Simulation summary

clean Pt(111), etch step CH3F(g) → CH3 (on 1 Pt) + F (on 1 Pt) (CH3F breaking its C-F bond), surface area of 1.07 nm² per cell by r2SCAN+rVV10 (remark: its electronic state is in doubt) -> TS Bader partial charge on the reacting Pt atom 0.21 e, TS Bader partial charge on the reacting C atom 0.08 e, TS Bader partial charge on the reacting F atom -0.56 e
(001) SrTiO3/SrSnO3 perovskite SL, 1/1 periodicity in cation planes, mechanically free, P1 space group, pseudocubic axes chosen so that a ≤ b by LDA (remark: not checked against measurements; functionals disagree on how polar it is; the cell is polar, so this may be a frozen ferroelectric's response; its symmetry isn't settled; omits the quantum motion that keeps real SrTiO3 non-polar) -> ionic polarization P_ion (nominal charges) 2.5 μC cm⁻²
elemental ruthenium [P6_3/mmc], freestanding 2.35-nm-thick (0001)-oriented thin film, 11-layer slab at 300 K, current in the [11-20] direction by PBEsol + non-self-consistent spin-orbit coupling on rescaled r2SCAN geometries (remark: not checked against measurements) -> Sharvin conductance per width GSh/W at a Fermi-level offset of -0.2 eV 44.5 G₀/nm, Sharvin conductance per width GSh/W at a Fermi-level offset of -0.1 eV 44.3 G₀/nm, Sharvin conductance per width GSh/W at a Fermi-level offset of +0.1 eV 48.3 G₀/nm, Sharvin conductance per width GSh/W at a Fermi-level offset of +0.2 eV 49.3 G₀/nm
heavily doped Ge (Fd-3m) with Ga substituting for 0.463% of the host atoms (2.0×10²⁰ cm⁻³), periodic charge-neutral doping, pristine r2SCAN lattice constants, SOC not included, using the L-valley conduction band edge by r2SCAN (remark: not checked against measurements) -> E_VBM − EF 0.152 eV, conduction band edge energy measured from the Fermi level 0.589 eV
IGZO [R3m], oxygen monovacancy (V_O), ordered structure, O site coordinated by 3 Ga and 1 Zn, neutral charge state, defect concentration 1×10²⁰ cm⁻³, 300 K, RTA by r2SCAN + T-matrix and Boltzmann transport (remark: this method missed its lab check; the real, disordered material conducts heat much less well; a lower structure may have been missed; this charge state may not be the stable one) -> 50% accumulation frequency of the lattice thermal conductivity 1.5 THz, phonon MFP at 50% thermal conductivity accumulation 250 nm
Ge–Ru pair (neutral atoms, isolated), CM-frame energies, classical scattering off the repulsive wall of the lowest electronic state found by scalar-relativistic CCSD(T) (remark: not checked against measurements) -> transport cross-section σtr at E = 100 eV 4.31 Å²
OH-terminated α-cristobalite SiO2(101), 4.9 single SiOH/nm², reaction O-Mg(C5H5)* + NH3 → O-Mg(NH2)* + CpH (co-reactant's ligand exchange; following O-H* + MgCp2 → O-Mg(C5H5)* + CpH; the grafted Mg is bonded to one O and one OH of the surface), A = 1.63 nm² per surface cell by HSE06-D3(BJ)//r2SCAN+rVV10 (remark: r2SCAN+rVV10 missed its lab check on barriers) -> ΔE‡ (from the adsorbed state) 1.45 eV, apparent barrier referenced to separated reactants 0.37 eV
gaseous TaCl, name: tantalum monochloride by ωB97X-D3(BJ) (remark: a ground state's spin is unsure) -> ZPVE 0.025 eV, harmonic wave number ν̃_harm 401 1/cm
(112) facet of tetragonal WSi2, Si-terminated, with adsorbed CH3O, in-plane cell area 1.24 nm² by RPBE//rev-vdW-DF2 (remark: not checked against measurements; the surface itself rearranges; may be far too high, as forms that rebuild the surface were set aside) -> adlayer formation energy per adsorbate at 11.3 nm⁻², from CH4(g), H2O(g) and H2(g) 1.36 eV
SiC [F-43m], P on C's site at the intrinsic stacking fault on (111), charge +1 by r2SCAN (VASP) -> Bader charge of P at the site nearest the fault plane -2.1 e, d_min(P–Si) at the site closest to the fault plane 2.144 Å, P off-site displacement (site nearest the fault plane) 0.01 Å, QTAIM charge of P at a site remote from the fault -2.0 e, shortest nearest-neighbour distance d(P–Si) at a site remote from the fault 2.141 Å, distance of the P atom from its ideal site in the bulk-like region far from the fault 0.01 Å
surface decomposition of CH3C(CH)NH2* to CH3C(CH)NH* + H* on the Si termination of CoSi2(111) by optB88-vdW//rev-vdW-DF2 (remark: not checked against measurements) -> ΔE_rxn (species adsorbed separately) -0.57 eV
polar Pca2₁ HfO2 with cation-site fractions of 6.25% Lu and 6.25% Nb, mechanically free, single Hf28Lu2Nb2O64 SQS, monodomain, long axis as 1, polarization as 3, sign of P taken from the fluorite reference by HSE06 (remark: not checked against measurements) -> piezoelectric tensor element e33 -1.31 C/m2, piezoelectric tensor element e31 -2.08 C/m2, piezoelectric tensor element e32 -1.49 C/m2, piezoelectric tensor element e15 -0.34 C/m2, piezoelectric tensor element e24 0.59 C/m2
K2Hg7 [P-3m1] by r2SCAN -> a 6.942 Å, c-axis lattice parameter 6.351 Å [experiment: a = 6.718, c = 6.413 Å (Rietveld refinement of powder diffraction data)]
gaseous Ti(NH2)4⁺, doublet, cation of: tetraamidotitanium by ωB97X-D3(BJ) -> Ti partial atomic charge (Hirshfeld) 0.68 e, algebraically smallest sum of Hirshfeld atomic charges over one amido ligand -0.01 e, most positive Hirshfeld fragment charge of an amido ligand 0.32 e, Hirshfeld spin population on the Ti atom -0.05, algebraically smallest sum of Hirshfeld atomic spin populations over one amido ligand 0.02, highest net Hirshfeld spin carried by any one amido (NH2) ligand 0.87
gaseous Re(OH)4, name: tetrahydroxorhenium by binary-encounter-Bethe (BEB) theory on Hartree-Fock orbitals with an ωB97M-V threshold (remark: not checked against measurements; its ionization threshold is unsure; Hartree-Fock's electronic state may differ from DFT's) -> total EI cross section (70 eV) 11.1 Å², total EI cross section (100 eV) 11.4 Å², total EI cross section (200 eV) 9.77 Å², total EI cross section (500 eV) 6.12 Å², total EI cross section (1000 eV) 3.81 Å²
Ir(111) surface with a 1/4 ML (2×2) oxygen overlayer in fcc hollow sites, surface Ir atom (bonded to 9 Ir, and to C of the adsorbate; 1.1 Å below the adsorbate-free surface's top heavy atom) beside intact adsorbed CO, coverage 0.98 × 10¹⁴ cm⁻² by r2SCAN on r2SCAN+rVV10 geometries -> Q_Bader of Ir (ground state) 0.10 e, Bader charge on Ir in the core-hole state, including the charge of the hole -0.07 e